DFT results

Crystal  Symmetry  System  Functional  Remark  Average volume per atom [Å³/atom]  experiment
Cd8S6TeSe  Pm  -  vdW-DF3-opt1  -  26.6  -
Sr3ZrAl2O9  P-3m1  -  HSEsol  -  11.6  -
Au2S  Pn-3m  uniaxial strain ∥ [111]: +0.8%  r²SCAN  -  24.5  unstrained Au2S (Pn-3m): volume 21.09 Å³/atom (diffraction)
La2C2P4ClF  Pm  -  r²SCAN+SOC  -  22.1  -
Ba2HgSOBr2  Cm  -  r²SCAN  -  31.2  -
hexagonal Mn3Sn  P63/mmc  -  DFT-LDA  -  12.8  volume 15.77 Å³/atom (diffraction)
Na2Ag2Al  Immm  -  HSE  -  23.8  -
Cu2CdSiS4  Pmn21  -  MACE-MPA-0 (machine-learned potential)  -  19.7  volume 19.24 Å³/atom (diffraction)
AgAuCuZn  Pmmm  -  rev-vdW-DF2  -  15.1  -
CsAlSbH  R3m  -  GGA-PBEsol  -  28.4  -
Y4GeO8  C2/m  -  MACE-MPA-0 (machine-learned potential)  -  14.4  -
Zr2Cu2Si2AsP  P4mm  -  r²SCAN-L  -  15.8  -
TlScTe2  R3m  -  GGA-PBEsol  -  30.2  -
α-PbBiVO5  -  uniaxial strain ∥ [001]: -0.5%  PET-OMAD-S (machine-learned potential)  -  15.6  -
InAlPAs  Pmm2  uniaxial strain ∥ [001]: -1.5%  GGA-PBEsol  -  23.9  -
C2H3CuClN  P21/m  -  rVV10  -  12.7  -
Zr2As  I4/mmm  at 4 GPa  GGA-PBEsol  -  18.6  -
Rb2HfBrI5  I4mm  -  GGA-PBEsol  -  40.3  -
PbSnSe2  P4/mmm  +1.6% (001) biaxial strain  PET-OMAD-S (machine-learned potential)  -  28.2  -
Sn3Ge8Pb  P3m1  -0.75% (11-20) biaxial strain  r²SCAN  -  27.0  -
BaLaZn4  P6/mmm  -  AM05  -  24.5  -
CuZn2AlS4  I-42m  -  AM05  -  18.8  -
BaPdCdGa  R3m  -  PET-MAD-S 1.6 (machine-learned potential)  -  26.4  -
Al4PAs3  Amm2  -  PET-OMat-S (machine-learned potential)  -  22.8  -
Ga3Al3Sb4As2  P3m1  -  GGA-PBEsol  -  26.7  -
Cd2Mg3S2Te3  R3m  -1% (0001) biaxial strain  GGA-PBEsol  -  29.1  -
GeSn3  Cmme  -  GFN1-xTB (tight binding)  -  32.4  -
HfZr3Ag2  P4mm  -  HSE  -  21.3  -
KSrI3  Cmcm  at 8 GPa  GGA-PBEsol  -  30.8  -
In4BAsP2Sb2  Cm  -  HSE  -  26.0  -
LaNiSn  P63/mmc  -  PET-OMat-S (machine-learned potential)  -  24.1  -
MgTi2O4  Cmcm  -  HISS  doubtful: it relaxed to a cell whose proportions differ from the given one's by over 8%  9.6  -